How well do first-principles methods describe NaNb3O8 (Ibam)?

Volume. Calculations give 11.15 Å³/atom with r2SCAN. Measurements give 11.08 Å³/atom (diffraction).